Q: What does HISS give for Y2ZrN3 in I4/mmm?
A: The atomic volume is 13.4 A^3/atom.

In experiments on ScCu2Ga (Fm-3m), the volume is 14.59 Å³/atom (diffraction).
Q: What does HSE06 hybrid DFT give for ScCu2Ga in P4/mmm, No. 123?
A: The atomic volume is 15.5 A^3/atom.

In the lab, AgGaS2 (I-42d) shows a volume of 21.30 Å³/atom (diffraction).
Q: What does PBEsol+SOC give for tetragonal AgGaS2?
A: The atomic volume is 20.9 A^3/atom.

Q: What does DFT (PBEsol) give for Tl2PtBr5Cl in I4mm, No. 107?
A: The atomic volume is 28.4 A^3/atom.

Q: What does PET-OMat-S (machine-learned potential) give for Ba4InGa5Si2 in Imm2?
A: The atomic volume is 29.4 A^3/atom.

Q: What does revTPSS give for NbFeAs in F-43m, No. 216?
A: The atomic volume is 15.0 A^3/atom.

Task: estimate the r2SCAN meta-GGA result for MnTiNbAu in Cmm2, No. 35.
Answer: atomic volume 16.5 A^3/atom

Task: estimate the r2SCAN meta-GGA result for BaCaH2O2At2 in Cm.
Answer: atomic volume 25.7 A^3/atom